When Ca₃La₃Pt₄ [R-3, rhombohedral] is calculated with r2SCAN+rVV10, the rigidity modulus is 20 GPa and the tensile modulus is 53 GPa.

When La₂MgHfO₆ [R-3, rhombohedral] is calculated with an estimate of Ce³⁺'s light (r2SCAN+U ΔSCF and a learned potential's force constants, scaled to measurement), the estimated Ce³⁺ 5d–4f photoluminescence (PL) energy is 3.35 eV.

We ran RPBE on the (010) facet of Hf₂Zr₃N₄ [C2/m, monoclinic] and found that its ΔE_ads of undissociated CO at the RPBE level is -2.93 eV.

When interstitial Se in HfZrN2 [R-3m] is calculated with r2SCAN meta-GGA, the change in total cell magnetisation on addition of one selenium atom is 0.00 Bohr magnetons.

When 2H-barium cobaltate is calculated with r2SCAN+U (remark: the magnetic order is undecided), the maximum atomic magnetic moment μ_max is 0.97 Bohr magnetons, the magnetization is 0.18 T and the magnetic energy difference ΔE = E_other − EFM (lowest-energy other order) is 0.0 meV per magnetic atom. As measured, it has an ordered moment of 0.53 μB (hexagonal, chains of face-sharing CoO6 octahedra, for Co, neutron powder diffraction).

When Zr₆RuSb₂ [P-62m, hexagonal] is calculated with r2SCAN meta-GGA, the bulk modulus B is 122 GPa.

We ran r2SCAN meta-GGA on the (0001) facet of Fe₃Zn₄ [P6₃/m, hexagonal] (slab: large) and found that its carbon adsorption energy calculated with the r²SCAN functional is 2.51 eV, its oxygen adsorption energy calculated with the r²SCAN functional is -0.69 eV and its difference in adsorption energies (C minus O) at the r²SCAN level is 3.20 eV.

We ran r2SCAN meta-GGA on the (111) facet of TcCd₁₁As₂₄ [C222, orthorhombic] (remark: perhaps lowered by a distortion) and found that its specific surface energy is 0.51 J m⁻².

We ran r2SCAN meta-GGA on Sc₁₆Cu₃₂Ga₁₅As [Im-3m, cubic] and found that its formation energy per atom is -0.40 eV atom⁻¹.

We ran r2SCAN meta-GGA on CsGdCdS₃ [Cmcm, orthorhombic] and found that its bulk modulus B is 27 GPa.

When Cu substituting for Zn in ZnSn₂O₅ [Cmcm, orthorhombic] is calculated with r2SCAN, against HSE06's band edges, the donor level below the CBM is 1.73 eV and the depth ΔE of the deepest defect level from the closer of Ec and Ev is 1.01 eV.

We ran r2SCAN meta-GGA on Sc3AgN [Pm-3m] and found that its calculated band gap Eg is 0.00 eV.

We ran HSE06 hybrid DFT on CuC3N3H4Cl [P-1] and found that its calculated band gap Eg is 3.78 eV.

We ran HSE06 hybrid DFT on tetragonal beta-bismuth sesquioxide and found that its V/N is 17.7 Å³/atom. As measured, it has a volume of 16.91 Å³/atom (diffraction).

When the (121) facet of neodymium orthochromite [Pnma, orthorhombic] is calculated with r2SCAN+U, the specific surface energy is 1.60 J m⁻².

When MgAs₂ [I4₁22, tetragonal] is calculated with r2SCAN+rVV10, the formation energy per atom is -0.41 eV atom⁻¹.